Computed values

We ran r²SCAN+D4 on Cu2OBr2 (space group Pmmm) and found that its net magnetic moment is 0.25 μB per atom.

When TlAlZr2O6 (space group Amm2) is calculated with GGA-PBEsol, the formation energy is -2.68 eV per atom.

When potassium plumbate (K2PbO3) (space group Cmcm, No. 63) is calculated with GGA-PBEsol, the lowest optical phonon at the zone centre (negative if imaginary) is -102.6 cm⁻¹.

We ran MACE-MPA-0 (machine-learned potential) on PbSnS2 (space group R-3m, No. 166) and found that its volume is 26.2 Å³ per atom.

We ran GGA-PBE on Al2NiRh (space group P4/mmm, No. 123) ([001] axis strained uniaxially by +2.4%) and found that its lowest optical phonon at the zone centre (negative if imaginary) is 140.9 cm⁻¹.

We ran GGA-PBEsol on Ba2NbSnO6 (space group P4/mmm) and found that its formation energy is -2.63 eV per atom.

When lithium hexafluoromanganate(IV) (Li2MnF6) (space group P42/mnm, No. 136) (-2.4% biaxial strain in (001), no Poisson relaxation) is calculated with RPBE, the net magnetic moment is 0.33 μB per atom.

When Mo2W2NbSi10 (space group Fmmm, No. 69) (under biaxial strain of +1.6% in the (100) plane) is calculated with GGA-PBEsol, the volume is 13.9 Å³ per atom.

When Au2AsPO8 (space group C2, No. 5) is calculated with HSE06@PBE, the theoretical smallest direct gap is 3.533 eV.

When Ni3CoHf2Si4 (space group C222, No. 21) is calculated with LAK, the density of states within about 0.2 eV of the Fermi level is 0.393 states/eV per atom, the spin polarisation near the Fermi level is -2.36 % and the largest spin moment on one atom is 1.166 μB.

When Ge3SnO8 (space group C2/m, No. 12) is calculated with r²SCAN, the density is 6.425 g/cm³, the mean distance to the nearest neighbour is 1.903 Å, the lattice constant a is 8.958 Å, the lattice constant b is 5.939 Å, the lattice constant c is 4.514 Å and the β of the conventional cell is 90.81 °.

When AlNbO4 (space group Cmmm) (+1% uniaxial strain along [001]) is calculated with SevenNet-l3i5 (machine-learned potential), the energy relative to the unstrained cell is 1.027 meV/atom and the uniaxial stress, positive in tension is 3.086 GPa.

We ran GGA-PBE on InPS4 (space group I-4, No. 82) (under biaxial strain of -1% in the (001) plane) and found that its volume is 25.8 Å³ per atom. Measurements on unstrained InPS4 (I-4) find a volume of 23.87 Å³/atom (diffraction).

We ran GGA-PBE on Al2In4P3Sb3 (space group P3m1, No. 156) ([0001] axis strained uniaxially by +1.5%) and found that its volume is 29.7 Å³ per atom.

We ran GGA-PBE on Mn2Ba2As2O (space group P63/mmc, No. 194) (remark: not the ground state) and found that its net magnetic moment is 1.37 μB per atom.

We ran PET-OMAD-S (machine-learned potential) on ZrSi5N8 (space group I-4, No. 82) (+1.5% biaxial strain in (001), no Poisson relaxation) and found that its energy relative to the unstrained cell is 7.512 meV/atom and its mean in-plane stress, positive in tension is 7.421 GPa.